[r²SCAN] HfPd₆Au₂ (No. 12): atomic volume = 16 A^3/atom
[r²SCAN] Na5Os3O12 (P31m): atomic volume = 12 A^3/atom
[r²SCAN] Ba₂NpAmO₆ (No. 225): atomic volume = 17 A^3/atom
[r2SCAN+rVV10] Zr₃GeTe₃ (No. 214): atomic volume = 26 A^3/atom
[r²SCAN] ScAg₆Al₆ (No. 71): atomic volume = 17 A^3/atom
[r²SCAN] Pd₅CuGe (No. 15): atomic volume = 15 A^3/atom
[r²SCAN] Ba₂Cu(BO₃)₂ (No. 12): atomic volume = 14 A^3/atom; vs experimental value: Ba2Cu(BO3)2 (Pnma): volume 14.30 Å³/atom (diffraction)
[r2SCAN+U] HgCrNpO₆ (No. 15): atomic volume = 14 A^3/atom
[r²SCAN] BaCaPd2In2 (P-3m1): atomic volume = 27 A^3/atom
[r²SCAN] Mg₃NbPt₁₂ (No. 123): atomic volume = 15 A^3/atom
[r²SCAN] TaW (No. 12): atomic volume = 17 A^3/atom
[r²SCAN] Sc5Zr4 (I4/mmm): atomic volume = 24 A^3/atom
[r²SCAN] Hf₃NiCu₂Zn₃ (No. 189): atomic volume = 15 A^3/atom
[r²SCAN] Ca2Zn7In (P-4m2): atomic volume = 19 A^3/atom
[r²SCAN] CuGe₃As₄ (No. 31): atomic volume = 22 A^3/atom
[r2SCAN+rVV10] La3GaN (Pm-3m): atomic volume = 26 A^3/atom